Computed values

According to PBE0@PBE, Ge<sub>2</sub>BiSb<sub>3</sub>Te<sub>8</sub> (Pm, #6) (under biaxial strain of -1% in the (001) plane) (remark: doubtful: the step to a band edge, which was taken from another method's bands, may not hold here) has a calculated energy band gap of 1.0 eV.

According to PBE, Al<sub>6</sub>AsP<sub>2</sub>Sb<sub>3</sub> (Cm, #8) (uniaxial strain ε = +0.8% along [001]) has a calculated energy band gap of 0.4 eV.

At the PBEsol level, SrMnO<sub>3</sub> (strontium manganese trioxide) (I4/mcm, #140) (in the CaMnO<sub>3</sub> lattice) shows a calculated energy band gap of 0.4 eV. Experimentally, SrMnO3 (4H hexagonal perovskite, P63/mmc) has a band gap of 2.5 eV (film, UV-Vis transmission).

At the HSE06 level, a sheet of C (+2% uniaxial strain in its plane, at right angles to a shortest lattice vector, other dimensions held) shows a calculated energy band gap of 0.0 eV.

At the PBE+D3(BJ) level, cristobalite-type boron arsenate (under biaxial strain of -3% in the (001) plane) shows a calculated energy band gap of 4.2 eV.

According to PBEsol, ZnTe (zinc telluride) (F-43m, #216) (under biaxial strain of +1.5% in the (110) plane) has a calculated energy band gap of 1.0 eV. Experimentally, unstrained ZnTe (F-43m) has a band gap of 2.26 eV.

According to LDA, Li<sub>2</sub>TaNbO<sub>6</sub> (R3, #146) has a calculated energy band gap of 3.4 eV.

According to PBEsol, CdSnSi<sub>2</sub>O<sub>7</sub> (C2, #5) has a calculated energy band gap of 2.7 eV.

According to PBEsol, HfTiO<sub>4</sub> (hafnium titanate) (P-4m2, #115) has a calculated energy band gap of 2.4 eV. In experiments on HfTiO4 (orthorhombic, Pbcn), the optical gap is 3.42 eV (film, annealed, indirect allowed transition, XPS Hf:Ti 0.38:0.62, optical absorption).

At the HSE06 level, Nb2O5 (Pbam) (+0.5% uniaxial strain along [010]) shows a calculated energy band gap of 4.0 eV. Experimentally, unstrained Nb2O5 (phase not stated) has a band gap of 3.4 eV (approximate).

According to HSE06@PBE, Ca2AuN (Fm-3m) (at 5 GPa) has a calculated energy band gap of 0.9 eV.

At the HSEsol level, CdZn2Te3 (I-4m2) (+1.5% shear strain between [001] and [110]) shows a calculated energy band gap of 1.9 eV.